DFT-PBEsol run on Pb3Au2Zn2P4 (#164) finished: density of states within about 0.4 eV of the Fermi energy = 0.195 states/eV per atom
PET-OMAD-S (machine-learned potential) run on Ba4AlInSn2Sb2 (#6) finished: K0 = 27 GPa
B3PW91 run on MgCd4STe4 (I-4m2) finished: calculated energy gap = 2.14 eV
optB86b-vdW run on TiZnPb2 (P4/mmm) (remark: doubtful) finished: average band velocity magnitude at EF = 4.682 10⁵ m/s
DFT-PBEsol run on Ag5BiO5 (C2/m) finished: calculated energy gap = 0.00 eV
DFT-r2SCAN run on InSn2Sb3 (Cm) (remark: doubtful: it includes the strain energy of another functional's geometry) finished: E_form = 0.06 eV/atom
rev-vdW-DF2 run on Mn2CrSe4 (#111) (remark: doubtful: the run may have ended in a false, metastable or unconverged electronic or spin state) finished: total magnetic moment per atom = 1.02 μB/atom
DFT-r2SCAN run on B5PN2Sb2 (#119) finished: calculated lowest direct bandgap = 0.278 eV
DFT-r2SCAN run on Cs3RbSe2 (#122) finished: atomic volume = 48.5 Å^3/atom
DFT-r2SCAN run on Fe14CoNi (#139) finished: total magnetic moment per atom = 2.44 μB/atom
DFT (LDA) run on Na2LiCoH6 (#225) finished: K0 = 49 GPa
DFT-r2SCAN run on TaTi2 (#194) finished: E_form = 0.18 eV/atom
DFT (LDA) run on Se (#148), at 1.5 GPa finished: average electron effective mass = 0.33 m_0
Stillinger-Weber (force field) run on Cd2HgSSe2 (#36) finished: atomic volume = 26.8 Å^3/atom
SevenNet-0+D3(BJ) (machine-learned potential) run on Ga4AlAs2Sb3 (#44) finished: atomic volume = 26.2 Å^3/atom
M06-SX run on BiI2 (#12) finished: calculated lowest direct bandgap = 1.485 eV
r2SCAN+D4 run on Sb2Te3 (#166), biaxially strained by +1.5% in the (10-10) plane finished: density of states within about 0.2 eV of the Fermi energy = 0.261 states/eV per atom
DFT-PBEsol run on Ga2AlAs2P (#44) (remark: doubtful) finished: direction-averaged optical dielectric constant = 11.38, static refractive index n(0) averaged over directions = 3.373
DFT-PBEsol run on Ru2Ni6Si3Ge (#6) finished: density of states within about 0.4 eV of the Fermi energy = 0.607 states/eV per atom
DFT-r2SCAN run on Cd3Mg2STe4 (Cm) finished: E_form = -0.82 eV/atom
DFT (LDA) run on Ca2AuO2Cl (R-3m), +2% biaxial strain in the (0001) plane finished: average electron effective mass = 0.51 m_0
DFT-PBEsol run on Co2B3 (#194) finished: density of states within about 0.2 eV of the Fermi energy = 0.477 states/eV per atom, shear modulus (VRH average) = 105.8 GPa, E_VRH = 282.1 GPa, second-order elastic constant C11 = 325.1 GPa, second-order elastic constant C12 = 242.4 GPa, second-order elastic constant C13 = 213.7 GPa
PET-OMat-S (machine-learned potential) run on Ru3Ir2PdNi6 (#25) (remark: without LO-TO splitting) finished: ω_max(Γ) = 242 cm^-1
WC run on Pt2PdNi4 (#12), in the ferromagnetic phase finished: density of states within about 0.4 eV of the Fermi energy = 1.466 states/eV per atom, degree of spin polarisation around EF = -53.02 %, largest atomic spin magnetic moment = 0.748 Bohr magnetons
DFT (LDA) run on SnGe (#38), -1% uniaxial strain parallel to [100] (remark: doubtful) finished: E_strained − E_unstrained = 0.785 meV per atom
DFT-r2SCAN run on double perovskite Ba2FeMoO6 (Fm-3m) finished: a = 8.069 angstrom, calculated density = 6.606 g cm⁻³, mean nearest-neighbor separation = 2.147 angstrom, minimum first-shell coordination distance d_min of Mo = 1.955 angstrom, longest center-to-vertex distance in the Mo coordination polyhedron = 1.955 angstrom; vs measured: a = 8.06 Å (double perovskite)
r2SCAN+rVV10 run on SnY4S7 (P-3m1), at 1.5 GPa finished: a = 3.989 angstrom, unit-cell edge length c = 21.19 angstrom, calculated density = 3.975 g cm⁻³, mean nearest-neighbor separation = 2.701 angstrom, minimum first-shell coordination distance d_min of S = 2.606 angstrom, longest center-to-vertex distance in the S coordination polyhedron = 2.904 angstrom
MS2 run on Ba2SbTaO6 (C2/m) (remark: doubtful) finished: hole effective mass (harmonic mean over directions) = 0.327 m_0
HISS run on AuSbTe (#15) finished: calculated energy gap = 1.05 eV
DFT-r2SCAN run on B2 TiAu (#221) finished: density of states within about 0.2 eV of the Fermi energy = 0.787 states/eV per atom, average band velocity magnitude at EF = 3.583 10⁵ m/s, degree of spin polarisation around EF = 20.43 %, largest atomic spin magnetic moment = 0.830 Bohr magnetons; vs measured: TiAu (Pmma): ordered moment = 0.15 μB (for Ti, at 2 K, by neutron diffraction, on a polycrystal)
r2SCAN+D3(BJ) run on LaSiTe3 (#162) finished: E_form = -0.92 eV/atom
SOGGA run on In5BP5Sb (Pmm2) finished: E_form = 0.07 eV/atom